Calculated properties

crystal & space group & experiment & method & remark & formation energy [eV/atom] \\
\hline
Ca2NbO3 & No. 12 & - & HSE06 & - & -2.4 \\
La2NiSn3 & No. 25 & - & HSE06 & - & -0.7 \\
Ta6TeS3 & Amm2 & - & r²SCAN & doubtful: it includes the strain energy of another functional's geometry & -0.6 \\
InGaSe2 & R-3m & - & PET-OMAD-S (machine-learned potential) & - & -0.4 \\
Sr2HfO4 & No. 55 & - & HSE06 & - & -3.2 \\
Au3P2 & No. 115 & - & MACE-MPA-0 (machine-learned potential) & - & 0.2 \\
PtSb2 & No. 225 & PtSb2 (Pa-3): formation enthalpy = -161 kJ/mol (at 298 K, by direct synthesis calorimetry) & rMS-RPBEl & - & -0.3 \\
Hf2ZrTiS8 & No. 6 & - & PET-OMAD-S+D3(BJ) (machine-learned potential) & - & -1.6 \\
Rb2PtH4 & No. 139 & - & PET-MAD-S 1.6 (machine-learned potential) & - & -0.4 \\
Zr2HfN & No. 71 & - & optB88-vdW & doubtful: it includes the strain energy of another functional's geometry & -1.0 \\
Ga4Al4P3As5 & No. 8 & - & GGA-PBEsol & - & -0.4 \\
Sc4Ir2Au & No. 166 & - & BEEF-vdW & - & -0.8 \\
NaRhSe2 & No. 166 & - & r2SCAN-L & - & -0.8 \\
Ti3Ir2NiGa3 & No. 189 & - & MACE-MPA-0 (machine-learned potential) & - & -0.7 \\
IrSn2 & No. 140 & - & PET-OMat-S (machine-learned potential) & - & -0.2 \\
ZrNi4Sn & No. 216 & - & MACE-MPA-0 (machine-learned potential) & - & -0.4 \\
Heusler TiPd2Sn & - & - & r2SCAN+SOC & - & -0.6 \\
AlB3N3P & No. 160 & - & PET-OMat-S (machine-learned potential) & - & -0.7 \\
BaSnO3 & Cmcm & - & r2SCAN+D3(BJ)-ATM & doubtful: it includes the strain energy of another functional's geometry & -2.4 \\
BaHOAt & No. 12 & - & GGA-PBEsol & - & -1.9 \\
Nb3TiCN2 & No. 71 & - & r2SCAN+rVV10 & - & -1.1 \\
Sr2Ag3In & No. 8 & - & GGA-PBEsol & - & -0.3 \\
ScGeSe3 & R-3 & - & MS2 & doubtful: it includes the strain energy of another functional's geometry & -1.1 \\
Pb4SSe2Te & No. 160 & - & r2SCAN+SOC & doubtful: it includes the strain energy of another functional's geometry & -0.5 \\